formula  symmetry  case  functional  remark  result  experiment
orthorhombic FeNi5  No. 65  -  mBEEF  -  DOS near E_F (about ±0.2 eV) 0.638 states/eV per atom; spin polarization ratio near the Fermi energy -52.34 %; maximum local spin moment 3.094 μ_B  -
orthorhombic MnCo4Ga3  No. 47  -  PBEsol  -  DOS near E_F (about ±0.2 eV) 0.553 states/eV per atom; spin polarization ratio near the Fermi energy 43.56 %; maximum local spin moment 2.822 μ_B  -
Ca5Au4Cd  P4/mmm  -  LDA (VWN)  doubtful  DOS near E_F (about ±0.2 eV) 0.675 states/eV per atom  -
orthorhombic LaZn4Ga2  No. 65  under 5 GPa  HSE06  -  DOS near E_F (about ±0.2 eV) 0.262 states/eV per atom  -
tetragonal Co2B  No. 140  +1% axial strain in the [110] direction  optB86b-vdW  -  DOS near E_F (about ±0.2 eV) 1.081 states/eV per atom; spin polarization ratio near the Fermi energy -49.17 %; maximum local spin moment 0.893 μ_B  unstrained Co2B (tetragonal CuAl2-type, I4/mcm): ordered moment = 0.8 μB (for Co)
rhombohedral SnSi6C3  No. 160  -  GFN1-xTB (tight binding)  -  DOS near E_F (about ±0.2 eV) 0.180 states/eV per atom  -
tetragonal Cu5Zn4In  No. 123  -  LDA  -  DOS near E_F (about ±0.2 eV) 0.224 states/eV per atom  -
BaAg2Pd  Cmcm  +1.6% biaxial strain in the (100) plane  HSE06  -  DOS near E_F (about ±0.2 eV) 0.284 states/eV per atom  -